1. ordered Sn0.25Si0.75O2 (Cmmm): HSE calculated max. energy gap near EF 5.312 eV, calculated occupied-unoccupied gap 5.312 eV
2. B1 lead(II) sulfide, (001) slab, 9.0 Å slab: GGA-PBEsol EA 3.6 eV; vs experiment: PbS (Fm-3m): electron affinity 4.6 eV (300 K)
3. hexagonal close-packed sodium, (0001) slab, 9.3 Å slab: r2SCAN+D3(BJ) N(E) within ~0.2 eV of EF 0.475 states/eV per atom
4. antifluorite magnesium stannide (Fm-3m): PET-OMAD-S (machine-learned potential) formation energy from the elements -0.2 eV per atom; vs experiment: formation enthalpy -76.57 kJ/mol (antifluorite, 300 K)
5. In3GaTe2Se2 (Cm): r2SCAN+D4 average electron effective mass 0.12 m_e
6. rhombohedral chromium(III) bromide: DFT-LDA largest atomic spin magnetic moment 2.775 μB; vs experiment: ordered moment 2.83 μB (rhombohedral BiI3 type, for Cr, polarized neutron diffraction)
7. ordered Mo0.5W0.5Te2 (C2/m), two-dimensional structure, 1L: r2SCAN+rVV10 EA 3.8 eV
8. Hf2CuAl3 (R-3m), Pb_Al, 1 of 12 replaced: GGA-PBE substitutional energy 1.8 eV